Calculated properties

- U₂NiZnSn₂ (space group P-6m2): r²SCAN+SOC density of states within about 0.2 eV of the Fermi energy 1.039 states/eV per atom, highest spin magnetic moment among all atomic sites 2.581 Bohr magnetons, maximum magnitude of the site-projected orbital moment 1.014 Bohr magnetons
- UCu₂Si₂ (space group P4/nmm), +1% biaxial strain in the (100) plane: HSE06 density of states within about 0.2 eV of the Fermi energy 0.234 states/eV per atom, spin polarization around the Fermi energy 29.90 %, highest spin magnetic moment among all atomic sites 2.012 Bohr magnetons [experiment: unstrained UCu2Si2 (I4/mmm): ordered moment = 2 μB (for U, neutron powder diffraction)]
- HfNbGaC (space group Pm), on the lattice of TaNbGaC: MVS density of states within about 0.2 eV of the Fermi energy 0.351 states/eV per atom
- RaN₂ (space group C2/c), -1.5% biaxial strain in the (010) plane: TPSS density of states within about 0.2 eV of the Fermi energy 0.572 states/eV per atom
- RhAu4 (space group Immm): HSE06 density of states within about 0.2 eV of the Fermi energy 0.476 states/eV per atom
- CaPt₂GeSi (space group P4/nmm): r2SCAN density of states within about 0.2 eV of the Fermi energy 0.418 states/eV per atom
- LaY₂RhPd₂Al₃ (space group Amm2): PBEsol density of states within about 0.2 eV of the Fermi energy 0.688 states/eV per atom
- ScPt5In2 (space group I4/mmm), -1.5% biaxial strain in the (001) plane: PBEsol density of states within about 0.2 eV of the Fermi energy 0.326 states/eV per atom, strain-induced change in total energy 5.140 meV per atom, average in-plane normal stress (+ tensile, − compressive) -3.365 GPa
- IrPtNi₂Al₄ (space group I4mm), -1.5% uniaxial strain along [110]: AM05 density of states within about 0.2 eV of the Fermi energy 0.438 states/eV per atom
- Mg₂CoAl (space group P6₃/mmc): HISS density of states within about 0.2 eV of the Fermi energy 0.526 states/eV per atom
- AuCu₄In (space group Cmmm): PBEsol density of states within about 0.2 eV of the Fermi energy 0.297 states/eV per atom
- δ-TaN (space group Fm-3m), at 7.5 GPa: optB88-vdW density of states within about 0.2 eV of the Fermi energy 0.415 states/eV per atom, average Fermi velocity 9.816 10⁵ m/s
- CoPt₃Ni₂Si₃ (space group Imm2), +1.5% uniaxial strain along [001], other dimensions held: LDA density of states within about 0.2 eV of the Fermi energy 0.702 states/eV per atom
- CoNiMn₂ (space group P-6m2): LDA density of states within about 0.2 eV of the Fermi energy 1.437 states/eV per atom
- CrPt₅P (space group P4/mmm): OFR2 density of states within about 0.2 eV of the Fermi energy 0.735 states/eV per atom, spin polarization around the Fermi energy 78.17 %, highest spin magnetic moment among all atomic sites 3.176 Bohr magnetons
- Ag₃PTe₄ (space group P-43m): PBEsol density of states within about 0.2 eV of the Fermi energy 0.496 states/eV per atom, arithmetic mean of the Voigt and Reuss shear moduli 6.30 GPa, isotropic Young's modulus in the Voigt–Reuss–Hill (VRH) scheme 18.15 GPa, C11 55.88 GPa, C12 49.73 GPa, C44 10.14 GPa
- Nb₄Mo₃Ru (space group Pmmm), +2% biaxial strain in the (001) plane: AM05 density of states within about 0.2 eV of the Fermi energy 0.617 states/eV per atom
- Pd₆Pt (space group C2/m): PBEsol density of states within about 0.2 eV of the Fermi energy 2.067 states/eV per atom, arithmetic mean of the Voigt and Reuss shear moduli 57.28 GPa, isotropic Young's modulus in the Voigt–Reuss–Hill (VRH) scheme 157.9 GPa, Poisson's ratio ν_H in the Hill approximation 0.379, polycrystalline longitudinal sound velocity 4.654 km s⁻¹, transverse wave speed c_T in a polycrystalline solid 2.056 km s⁻¹
- MnRhP (space group P-62m): PBEsol density of states within about 0.2 eV of the Fermi energy 0.444 states/eV per atom, spin polarization around the Fermi energy -57.05 %, arithmetic mean of the Voigt and Reuss shear moduli 80.86 GPa, isotropic Young's modulus in the Voigt–Reuss–Hill (VRH) scheme 214.9 GPa, C11 319.1 GPa, C12 190.6 GPa
- VZnGa (space group P63/mmc), at 3 GPa: PBEsol+SOC density of states within about 0.2 eV of the Fermi energy 0.614 states/eV per atom, highest spin magnetic moment among all atomic sites 0.917 Bohr magnetons, maximum magnitude of the site-projected orbital moment 0.012 Bohr magnetons
- CeY2In3 (space group P4/mmm): PBEsol density of states within about 0.2 eV of the Fermi energy 1.636 states/eV per atom, spin polarization around the Fermi energy 47.70 %, highest spin magnetic moment among all atomic sites 0.657 Bohr magnetons, arithmetic mean of the Voigt and Reuss shear moduli 29.77 GPa, isotropic Young's modulus in the Voigt–Reuss–Hill (VRH) scheme 76.52 GPa, C11 71.63 GPa
- ScHf5 (space group Cm), at 1 GPa: HSE06 density of states within about 0.2 eV of the Fermi energy 0.502 states/eV per atom
- VCr₂Mn₃ (space group P4/mmm): optB88-vdW density of states within about 0.2 eV of the Fermi energy 1.356 states/eV per atom
- Fe₃Co (space group Immm): r2SCAN density of states within about 0.2 eV of the Fermi energy 0.368 states/eV per atom, average Fermi velocity 5.269 10⁵ m/s, spin polarization around the Fermi energy -32.61 %, highest spin magnetic moment among all atomic sites 2.841 Bohr magnetons